Computed values

Nb1 O6 Sc1 Sr2 [Pmm2] by MACE-MPA-0 (machine-learned potential) (remark: without LO-TO splitting) => top zone-centre optical mode 761 cm^-1
Co2 Pd1 [P-3m1] by DFT (PBE) => magnetic moment per atom 1.27 μB/atom
Li2 Mn1 N2 [P-3m1], -1.5% axial strain in the [1-100] direction by r2SCAN meta-GGA => unit cell dimension a 2.968 Å, unit-cell edge length c 5.335 Å, volumetric mass density 3.917 g/cm³, mean NN distance 1.929 Å, shortest bond length from Li to its first coordination sphere 1.906 Å, distance from Li to its farthest first-shell neighbor 1.916 Å
ordered W0.5Mo0.5Te2, two-dimensional crystal, +0.8% in-plane biaxial strain by r2SCAN meta-GGA => computed band gap E_g 1.04 eV
C40 chromium disilicide by WC => average volume per atom 11.7 A^3/atom; vs experimental value: volume 12.02 Å³/atom (diffraction)
Ni5AuSn2 [Amm2] by DFT (PBEsol) => average DOS within approximately ±0.2 eV of the Fermi level 0.609 states/eV per atom
Bi1 Cr1 Pb1 Se6 Sr1 [F-43m], at the lattice parameters of BaSrCrBiSe6 by DFT (PBE) => average DOS within approximately ±0.2 eV of the Fermi level 0.838 states/eV per atom, spin polarization near E_F 42.80 %, largest atomic spin magnetic moment 2.621 Bohr magnetons
cadmium hafnate (CdHfO3) [Cm] by RPBE (remark: doubtful: it includes the strain energy of another functional's geometry) => formation energy -2.27 eV atom⁻¹
Hf1 Te6 V1 Zr1 [P3m1] by DFT (PBEsol) => average DOS within approximately ±0.2 eV of the Fermi level 0.490 states/eV per atom, spin polarization near E_F 43.16 %, largest atomic spin magnetic moment 1.610 Bohr magnetons
Co6 Ta1 W1 [P4/mmm], -2.4% axial strain in the [110] direction by EAM (force field) => E_strained − E_unstrained 2.852 meV per atom, uniaxial stress (tension positive) -3.492 GPa
ordered Mg0.5Cd0.5SnO2 [P4mm] by SCAN => computed E_g (direct) 1.593 eV
Ni3 Pd1 [Cmmm], at p = 16 GPa by DFT (PBE) => average volume per atom 11.5 A^3/atom
Al1 Sn1 Te2 [P4/mmm] by DFT-LDA => average DOS within approximately ±0.2 eV of the Fermi level 0.428 states/eV per atom, average v_F 5.896 10⁵ m/s
MgPb [Pmma], +3% biaxial strain in the (001) plane by DFT (PBEsol) (remark: doubtful) => average v_F 10.70 10⁵ m/s, E_strained − E_unstrained 9.433 meV per atom
Co1 Ir1 Si2 [P2_1], -1% axial strain in the [100] direction by PET-OMat-S (machine-learned potential) => E_strained − E_unstrained 0.687 meV per atom, uniaxial stress (tension positive) -1.829 GPa
K2NiF4-type Ca2SiO4 [I4/mmm] by HSE06@PBE => computed E_g (direct) 7.211 eV
Al1 Ga2 N3 [P3m1], ordered, space group P3m1, 17% unlike pairs by PET-OMat-S+D3(BJ) (machine-learned potential) => average volume per atom 11.1 A^3/atom
cubic aluminum antimonide, at p = 4.5 GPa by PBE0@PBE => computed E_g (direct) 3.452 eV; vs experimental value: AlSb (zincblende, F-43m) at ambient pressure: smallest direct gap 2.3 eV (0 K, at zone centre)
indium monosulfide (InS), two-dimensional crystal, uniaxial strain ε_yy = +3.2%, y in-plane and ⊥ shortest lattice vector by r2SCAN meta-GGA => IP 6.52 eV
Bi4 Sn1 [I4/mmm] by PBE+D3 => formation energy 0.14 eV atom⁻¹
Mg1 Ni2 O3 [P-3m1], -3% (0001) biaxial strain by rigid-ion Morse (force field) => E_strained − E_unstrained 21.08 meV per atom, mean in-plane normal stress in the tension-positive convention -12.71 GPa
Al2 In1 N8 Sb5 [I-4m2], at the lattice parameters of InGa5Al2N8 by r2SCAN meta-GGA => computed band gap E_g 0.00 eV
C1 N4 Si2 [P2_1/m] by PET-OMAD-S (machine-learned potential) => Debye temperature derived from elastic moduli 986.7 K
K1 La1 O6 Sr1 W1 [F-43m] by DFT (PBE) => formation energy -2.64 eV atom⁻¹
WSSe [P-3m1], -2.4% biaxial strain in the (0001) plane by LDA (VWN) => computed band gap E_g 0.68 eV; vs experimental value: WSSe (P3m1): optical gap 1.9 eV (film, 1 layer, 0 K, photoluminescence)
Ag3 Pd3 Sn2 [Pmm2] by rSCAN => average DOS within approximately ±0.2 eV of the Fermi level 0.373 states/eV per atom
Cd3 Se1 Te2 [P3m1] by DFT-LDA (remark: doubtful: it includes the strain energy of another functional's geometry) => formation energy -0.38 eV atom⁻¹
Ga1 N3 Sc1 Y1 [P3m1] by DFT-LDA => hole effective mass (harmonic mean over directions) 0.592 m0
Y2C2IBr, sheet by MACE-MPA-0 (machine-learned potential) => formation energy -1.10 eV atom⁻¹
B2 C3 Dy3 V2 [I4/mmm] by DFT (PBE) => formation energy -0.25 eV atom⁻¹
Ti2Pt2SiGe [P-4m2], -1.6% biaxial strain in the (001) plane by DFT (PBE) (remark: doubtful) => CBM effective mass 0.49 m0
ordered CaTi0.5Zr0.5O3 [P4/mmm], at p = 8 GPa by r2SCAN meta-GGA (remark: doubtful) => hole effective mass (harmonic mean over directions) 1.287 m0